{"compound": "Ta4CoAl", "space_group": "P4/mcc", "system": "(101) surface, 7.8 Å film", "method": "hybrid DFT (HSE06)", "electron work function [eV]": 4.3}
{"compound": "wurtzite-derived BeSiN2", "system": "Ga replacing Be, 1 in 8", "method": "GW (G0W0@HSE06)", "calculated max. energy gap near EF [eV]": 3.865, "calculated electronic gap between occupied and empty levels [eV]": 1.847}
{"compound": "Hf2VC3", "space_group": "P-3m1", "system": "(10-10) surface, 5.5 Å film", "method": "DFT (PBEsol)", "D(E) averaged from about 0.2 eV below to about 0.2 eV above EF [states/eV per atom]": 0.304}
{"compound": "AgY4La(101) surface", "space_group": "P4/mmm", "system": "10.4 Å film", "method": "DFT (PBEsol)", "electron work function [eV]": 3.0}
{"compound": "Ga4Ir2Sc3(110) surface", "space_group": "C2/m", "system": "7.8 Å film", "method": "DFT (PBEsol)", "surface formation energy [J m⁻²]": 1.7}
{"compound": "InP", "space_group": "P4_2/mnm", "method": "HSE12s", "calculated energy band gap [eV]": 1.6, "expt.": "InP (phase not stated): band gap 1.35 eV (p-type layer)"}
{"compound": "AsP5", "system": "Sb replacing P (site 2 of 5) in a sheet, 1 in 25", "method": "DFT (r2SCAN)", "remark": "doubtful", "valence band maximum below the vacuum level [eV]": 5.2}
{"compound": "BaIr2", "space_group": "P4332", "system": "(001) surface, 8.4 Å film", "method": "DFT (PBEsol)", "electron work function [eV]": 3.5}
{"compound": "Hf2SSe3", "space_group": "P3m1", "method": "PBE0@PBE", "calculated max. energy gap near EF [eV]": 1.935, "calculated electronic gap between occupied and empty levels [eV]": 1.935, "expt.": "Hf2SSe3 (alloy, P-3m1): band gap 1.35 eV (300 K, optical absorption edge)"}
{"compound": "Pb2IrLiO6", "space_group": "R3", "system": "neutral native Li interstitial, 30-atom cell, from the pure elements", "method": "hybrid DFT (HSE06)", "remark": "doubtful: it includes the strain energy of another functional's geometry", "ΔEf [eV]": -2.4}
{"compound": "Ni3Ge2(10-11) surface", "space_group": "R-3m", "system": "8.3 Å film", "method": "r2SCAN+rVV10", "electron work function [eV]": 4.7}
{"compound": "SnInMg2Ba8", "space_group": "I4/mmm", "method": "BLYP", "remark": "doubtful: it includes the strain energy of another functional's geometry", "E_form [eV per atom]": -0.2}
{"compound": "Au3Cu4", "space_group": "Fmmm", "method": "DFT (r2SCAN)", "D(E) averaged from about 0.4 eV below to about 0.4 eV above EF [states/eV per atom]": 0.271}
{"compound": "Nb5IrRh4", "space_group": "P4/mmm", "method": "GAM", "D(E) averaged from about 0.2 eV below to about 0.2 eV above EF [states/eV per atom]": 0.858}
{"compound": "NiLaO6I", "space_group": "P312", "method": "CHGNet 0.3.0+D3(BJ) (machine-learned potential)", "remark": "without LO-TO splitting", "highest-frequency Γ mode without LO–TO splitting [cm^-1]": 705}
{"compound": "VMnAl2", "space_group": "F-43m", "method": "r2SCAN+rVV10", "hole conductivity effective mass (directional harmonic mean) [m_0]": 0.510}